Computed values

When Ca$_{2}$O$_{6}$RuSn [P4/mmm, #123] is calculated with SCAN (remark: doubtful: a missing or small moment may come from starting with too little spin, or none), the density of states within about 0.2 eV of the Fermi level is 0.450 states/eV per atom and the largest spin moment on one atom is 0.000 μB.
When AlSn [P3m1, #156] is calculated with DFT-r2SCAN, the density of states within about 0.2 eV of the Fermi level is 0.477 states/eV per atom.
In the lab, unstrained Ni (Fm-3m) shows an ordered moment of 0.62 μB (for Ni, neutron scattering). We ran LAK on nickel (+2.4% biaxial strain in the (111) plane) and found that its density of states within about 0.2 eV of the Fermi level is 1.168 states/eV per atom, its mean Fermi velocity is 3.620 10⁵ m/s, its spin polarisation near the Fermi level is -77.55 % and its largest spin moment on one atom is 0.847 μB.
When CoMnPd$_{3}$Pt$_{3}$ [P-4m2, #115] is calculated with PW91, the density of states within about 0.2 eV of the Fermi level is 1.192 states/eV per atom, the spin polarisation near the Fermi level is -26.83 % and the largest spin moment on one atom is 3.728 μB.
We ran DFT-PBEsol on PtPdAuIn [Pmm2] (+0.5% biaxial strain in the (001) plane) and found that its density of states within about 0.2 eV of the Fermi level is 0.294 states/eV per atom and its mean Fermi velocity is 8.154 10⁵ m/s.
When Ca$_{2}$Ge$_{4}$HfMg$_{2}$Sc [Amm2, #38] is calculated with PBEsol+SOC, the density of states within about 0.2 eV of the Fermi level is 0.365 states/eV per atom.
When hcp cadmium metal (at 2 GPa) is calculated with DFT-PBEsol, the density of states within about 0.2 eV of the Fermi level is 0.207 states/eV per atom, the mean Fermi velocity is 14.21 10⁵ m/s, the Drude plasma energy (mean over directions) is 8.127 eV, the Drude plasma energy (in the basal plane) is 7.712 eV, the Drude plasma energy (along c) is 8.898 eV and the resistivity times mean free path, ρλ (mean over directions) is 11.71 10⁻¹⁶ Ω m².
We ran DFT (LDA) on Au4NCl [I-4m2] and found that its density of states within about 0.2 eV of the Fermi level is 0.235 states/eV per atom.